Simulation summary

Calculations on monoclinic K<sub>2</sub>NiVF<sub>8</sub> (space group P2/c, No. 13) with PBE+U yield a theoretical E<sub>g</sub> sampled on the k-grid (possibly larger than the full-zone gap, set to 0 when less than 0.1 eV) of 1.52 eV.
With PW91, we obtain for ZnTe (space group P63/mmc) an average DOS within approximately ±0.2 eV of the Fermi level of 0.285 states/eV per atom and a Fermi velocity averaged over the Fermi surface of 5.092 10⁵ m/s.
Calculations on tetragonal Mn<sub>6</sub>Co<sub>2</sub>CN (space group P4/mmm, No. 123) with DFT (PBE) yield an enthalpy of formation of 0.0 eV atom⁻¹.
With DFT (PBEsol), we obtain for hexagonal barium silicide (space group P6/mmm, No. 191) (at 2 GPa) (remark: without LO-TO splitting) a highest-frequency Γ mode without LO–TO splitting of 458 cm⁻¹. Experiment gives BaSi2 (orthorhombic, Pnma) a highest zone-centre phonon of 486 cm⁻¹ (film, Raman microscopy).